Crystal; Space group; System; observed; Method; Volume [Å³/atom]
Bi3Te2Se; P3m1; -4.5% uniaxial strain along [1-100]; -; DFT (LDA); 31
CsC8; #70; -; -; PET-OMAD-S (machine-learned potential); 14
ordered Ta0.5Nb0.5C; #187; -0.8% biaxial strain parallel to (0001); -; DFT (LDA); 11
LiCuCl2; R-3m; at 9 GPa; -; DFT-PBEsol; 14
Cd3SSe2; #164; -; -; PET-MAD-S 1.6 (machine-learned potential); 22
WZ GaAs; -; +1.5% biaxial strain parallel to (0001); unstrained GaAs (F-43m): volume = 22.59 Å³/atom (diffraction); MS2; 24
K2Na2OI2; #139; +2.4% biaxial strain parallel to (001); -; DFT-PBEsol; 31
K2SnGeCl6; #6; -0.75% biaxial strain parallel to (100); -; LAK; 30
hcp Co; -; -; volume = 11.07 Å³/atom (diffraction); WC; 10
CdAsTe3; #12; -2% biaxial strain parallel to (001); -; PBE+D3(BJ); 30
Na2Ge2Cl3Br3; #115; -; -; DFT-PBEsol; 29
YbMg2Sb2; #164; -; volume = 28.24 Å³/atom (diffraction); DFT-PBEsol; 27
ZrTaC2; R-3m; -; -; MACE-MPA-0 (machine-learned potential); 12
PtZnAl4; #97; -; -; DFT (LDA); 16
MnNiS2; #166; -; -; MACE-MPA-0 (machine-learned potential); 15
Co2NiSi6; #164; -0.5% biaxial strain parallel to (0001); -; PET-OMAD-S (machine-learned potential); 13
Ca2ScNbO6; P4/mmm; -; -; DFT-PBE; 13
MnTe; #36; -; MnTe (P63/mmc): volume = 25.08 Å³/atom (diffraction); DFT-PBEsol; 29
ZrWO5; #107; -; -; DFT-PBEsol; 20
Ag2PdO2; Immm; at 2 GPa; Ag2PdO2 (Immm) at ambient pressure: volume = 13.56 Å³/atom (diffraction); WC; 13
Bi2S3; #166; +2% uniaxial deformation along [11-20]; unstrained Bi2S3 (Pnma): volume = 25.36 Å³/atom (diffraction); PBEsol+D3(BJ); 24
HfTe2; #164; -; -; optB88-vdW; 31
TiSiO4; Cmmm; -2.25% biaxial strain in the (010) plane; -; PET-OMat-S (machine-learned potential); 9
Ti2MnFe; #123; +0.75% biaxial strain parallel to (001); -; DFT-PBE; 13